- Hf2N2S (space group P63/mmc): r2SCAN lattice parameter a 3.581 Å, unit cell dimension c 12.79 Å, crystal density 9.751 g/cm³, average nearest-neighbor distance ⟨dNN⟩ 2.251 Å
- Hf2Cr3Mn (space group R-3m): r2SCAN lattice parameter a 4.962 Å, unit cell dimension c 12.15 Å, crystal density 10.92 g/cm³, average nearest-neighbor distance ⟨dNN⟩ 2.622 Å
- ordered Cd₀.₅Mg₀.₅S₀.₅Te₀.₅ (space group Pmm2), -0.75% (100) biaxial strain: r2SCAN (remark: doubtful: a label or description may not fit the structure that was computed) lattice parameter a 4.318 Å, lattice constant b 4.405 Å, lattice strain perpendicular to the (100) planes 0.717 %
- 1T-vanadium disulfide: r2SCAN+D3(BJ) lattice parameter a 3.247 Å, unit cell dimension c 5.703 Å, crystal density 3.669 g/cm³, average nearest-neighbor distance ⟨dNN⟩ 2.352 Å, shortest S–neighbor distance in the first coordination shell 2.352 Å, maximum distance from S to its first-shell neighbors 2.352 Å [measured: a = 3.23 Å]
- ordered In₀.₂₅Ga₀.₇₅P₀.₇₅Sb₀.₂₅ (space group R3m), +1% (0001) biaxial strain: r2SCAN lattice parameter a 4.096 Å, unit cell dimension c 39.72 Å, crystal density 4.649 g/cm³, average nearest-neighbor distance ⟨dNN⟩ 2.433 Å, shortest Sb–neighbor distance in the first coordination shell 2.569 Å, maximum distance from Sb to its first-shell neighbors 2.645 Å
- BeGaAlTe₄ (space group I4̄), +0.8% (001) biaxial strain: HSE06 lattice parameter a 5.900 Å, unit cell dimension c 11.70 Å, crystal density 5.022 g/cm³, average nearest-neighbor distance ⟨dNN⟩ 2.522 Å, shortest Te–neighbor distance in the first coordination shell 2.475 Å, maximum distance from Te to its first-shell neighbors 2.643 Å
- CsSrCl3 (space group P4/mbm): HSE06 lattice parameter a 7.910 Å, unit cell dimension c 5.765 Å, crystal density 3.010 g/cm³, average nearest-neighbor distance ⟨dNN⟩ 3.018 Å, mean bond length at the Sr site for 6-fold coordination 2.876 Å
- MgScCu2 (space group Fm-3m), -1% biaxial strain in the (111) plane: r2SCAN lattice parameter a 6.318 Å, crystal density 5.171 g/cm³, average nearest-neighbor distance ⟨dNN⟩ 2.725 Å, shortest Cu–neighbor distance in the first coordination shell 2.723 Å, maximum distance from Cu to its first-shell neighbors 2.775 Å, lattice strain perpendicular to the (111) planes 0.617 %
- ordered Hf₀.₅Zr₀.₅S₁.₅Te₀.₅ (space group P3m1), -0.75% (0001) biaxial strain: r2SCAN+D3(BJ) lattice parameter a 3.698 Å, unit cell dimension c 12.27 Å, crystal density 5.640 g/cm³, average nearest-neighbor distance ⟨dNN⟩ 2.602 Å, shortest S–neighbor distance in the first coordination shell 2.515 Å, maximum distance from S to its first-shell neighbors 2.573 Å
- Ba₂TaS₂Se₂ (space group I4/mmm): r2SCAN lattice parameter a 4.818 Å, unit cell dimension c 16.46 Å, crystal density 5.891 g/cm³, average nearest-neighbor distance ⟨dNN⟩ 2.727 Å
- Cs₂PbF₆ (space group P3̄m1), external pressure of 6 GPa: r2SCAN lattice parameter a 6.151 Å, unit cell dimension c 4.683 Å, crystal density 6.353 g/cm³, average nearest-neighbor distance ⟨dNN⟩ 2.247 Å, shortest F–neighbor distance in the first coordination shell 2.063 Å, maximum distance from F to its first-shell neighbors 2.063 Å
- ordered Cd₀.₈Hg₀.₂S₀.₄Se₀.₆ (space group R3m): HSE06 lattice parameter a 4.275 Å, unit cell dimension c 52.39 Å, crystal density 5.714 g/cm³, average nearest-neighbor distance ⟨dNN⟩ 2.595 Å
- ordered ZnS₀.₆Se₀.₂Te₀.₂ (space group Imm2): r2SCAN lattice parameter a 3.966 Å, lattice constant b 3.966 Å, unit cell dimension c 27.78 Å, crystal density 4.786 g/cm³, average nearest-neighbor distance ⟨dNN⟩ 2.393 Å
- Hf2PbC (space group P63/mmc), +1.5% biaxial strain in the (0001) plane: r2SCAN lattice parameter a 3.421 Å, unit cell dimension c 14.47 Å, crystal density 13.05 g/cm³, average nearest-neighbor distance ⟨dNN⟩ 2.510 Å, shortest C–neighbor distance in the first coordination shell 2.300 Å, maximum distance from C to its first-shell neighbors 2.300 Å [measured: unstrained Hf2PbC (P63/mmc): a = 3.358 Å (powder)]
- La4N2S3 (space group C2/c), -3% uniaxial strain along [010]: r2SCAN lattice parameter a 13.07 Å, lattice constant b 9.826 Å, unit cell dimension c 6.642 Å, crystal density 5.293 g/cm³, average nearest-neighbor distance ⟨dNN⟩ 2.551 Å, shortest N–neighbor distance in the first coordination shell 2.354 Å
- Ag₂WS₄ (silver tungsten sulfide) (space group I4̄2m): r2SCAN+rVV10 lattice parameter a 5.911 Å, unit cell dimension c 9.599 Å, crystal density 5.227 g/cm³, average nearest-neighbor distance ⟨dNN⟩ 2.318 Å